| crystal | symmetry | system | method | result | experimental value |
|---|---|---|---|---|---|
| TiVGeSi3 | C2 | -1.6% uniaxial strain along [001] | DFT-PBE | longest distance from Ti to its first shell of neighbours 2.830 Å; mean transverse strain 0.365 % | - |
| MoNbN₂ | No. 123 | - | MACE-MPA-0 (machine-learned potential) | elastic constant C11 341.4 GPa; elastic constant C12 399.5 GPa; elastic constant C13 160.5 GPa; elastic constant C33 460.2 GPa; elastic constant C44 -30.27 GPa | - |
| Li4CaSe2I2 | P4/mmm | - | MACE-MPA-0 (machine-learned potential) | elastic constant C44 10.52 GPa; Poisson's ratio (Hill average) 0.291; longitudinal speed of sound in a polycrystal 3.230 km/s; transverse speed of sound in a polycrystal 1.753 km/s; elastic Debye temperature 192.9 K | - |
| In₃GaP₄ | No. 215 | +2.4% biaxial strain parallel to (111) | DFT-PBE | lattice constant a 5.915 Å; density 4.322 g/cm³; mean distance to the nearest neighbour 2.495 Å; shortest distance from In to its first shell of neighbours 2.574 Å; longest distance from In to its first shell of neighbours 2.609 Å; strain normal to the (111) plane -1.215 % | - |
| TiSn₄S₈Se₂ | No. 156 | - | PBE+D3(BJ) | calculated band gap 0.18 eV | - |
| Ir₃In | No. 221 | - | MACE-MPA-0 (machine-learned potential) | bulk modulus 248 GPa | - |
| Re₃CuZn₄ | No. 229 | - | DFT-PBE | density of states within about 0.4 eV of the Fermi level 0.830 states/eV per atom | - |
| In₅P₃As₂ | No. 119 | - | B3LYP | calculated smallest direct gap 0.699 eV | In5P3As2 (alloy, F-43m): band gap = 0.93 eV (film, 4 K, photoluminescence) |
| Zr2FeSe2S2 | Cm | - | SevenNet-l3i5+D3(BJ) (machine-learned potential) | energy of formation -1.22 eV per atom | - |
| FeVO4 | Cmmm | - | DFT-PBEsol | energy of formation -1.92 eV per atom | FeVO4 (P-1): formation enthalpy = -277.72 kcal/mol (298 K) |
| AgCuS | No. 63 | +1.2% uniaxial deformation along [100] | HSEsol | calculated smallest direct gap 1.218 eV | unstrained AgCuS (room-temperature orthorhombic (beta), Cmc21): band gap = 0.9 eV (optical diffuse reflectance) |
| KRbCu2O3 | R-3m | at 3 GPa | DFT-r2SCAN | volume 20.6 Å³ per atom | - |